First-principles data

Q: What does EAM (force field) give for Bh PtCo?
A: The bulk modulus K is 242 GPa.

Q: What does GGA-PBEsol give for AlGa2As3 (Imm2, orthorhombic) (+1.5% biaxial strain in the (001) plane) (remark: without LO-TO splitting)?
A: The highest phonon wavenumber at q = 0 (without LO–TO splitting) is 346 1/cm.

Q: What does r²SCAN give for TaSnPtS6 (P3m1)?
A: The calculated bandgap energy is 0.00 eV.

Task: estimate the MS2 result for Al6WTi (C2/m, monoclinic) (remark: doubtful: it includes the strain energy of another functional's geometry).
Answer: heat of formation -0.28 eV atom⁻¹

Q: What does SevenNet-l3i5 (machine-learned potential) give for Ge3Si3N8 (C2, monoclinic) (+2% biaxial strain in the (010) plane)?
A: The energy difference ΔE with respect to the unstrained lattice is 7.989 meV atom⁻¹ and the direction-averaged in-plane stress σ_ip (positive for tension) is 6.027 GPa.

Measurements on ZnTe (F-43m) find a bulk modulus of 50.9 GPa.
Q: What does PET-MAD-S 1.6+D3(BJ) (machine-learned potential) give for wurtzite ZnTe (P63mc)?
A: The bulk modulus K is 50 GPa.

Experiment gives PtSb (P63/mmc) a formation enthalpy of -105 kJ/mol (298.15 K, direct synthesis calorimetry).
Q: What does WC give for NiAs-type PtSb (P63/mmc) (started as P63/mmc) (remark: doubtful: it includes the strain energy of another functional's geometry)?
A: The heat of formation is -0.40 eV atom⁻¹.

Task: estimate the GGA-PBEsol result for CdCu3SnSiO8 (R3m) (-2% biaxial strain in the (0001) plane) (remark: doubtful: the gap is so narrow that the bands may be inverted).
Answer: average electron effective mass 1.70 m0

Q: What does GGA-PBEsol give for ilmenite-type MnSnO3 (R-3) (+3% biaxial strain in the (0001) plane)?
A: The relative change in the (0001) interplanar spacing is -3.231 %.

Q: What does r²SCAN give for HgSrF3 (R3c, rhombohedral)?
A: The heat of formation is -2.76 eV atom⁻¹.

Task: estimate the HSE06@PBE result for GaInAl2O6 (R3, rhombohedral) (at 4 GPa).
Answer: calculated bandgap energy 5.07 eV

Task: estimate the GGA-PBEsol result for Sn3Zr5 (P6_3/mcm, hexagonal).
Answer: shear modulus (VRH average) 59.60 GPa, aggregate Young's modulus Y (VRH) 152.3 GPa, C11 206.5 GPa, C12 105.3 GPa, C13 47.87 GPa and C33 217.3 GPa

Task: estimate the GGA-PBE result for a nanosheet of CoC2N2S2 (+3% uniaxial strain in its plane, at right angles to a shortest lattice vector) (remark: without LO-TO splitting).
Answer: highest phonon wavenumber at q = 0 (without LO–TO splitting) 2093 1/cm

Task: estimate the revTPSS result for cubic BaF2 (Fm-3m, cubic) (-3% biaxial strain in the (110) plane).
Answer: lowest zone-centre optic mode frequency (negative when imaginary) 184.5 1/cm

Q: What does GGA-PBE give for Al4SnCdO8 (F-43m, cubic) (remark: doubtful)?
A: The hole effective mass (harmonic mean over directions) is 1.298 m0.

Q: What does GW (G0W0@PBE) give for cubic perovskite MgKF3 (-0.5% biaxial strain in the (110) plane)?
A: The calculated bandgap energy is 11.14 eV.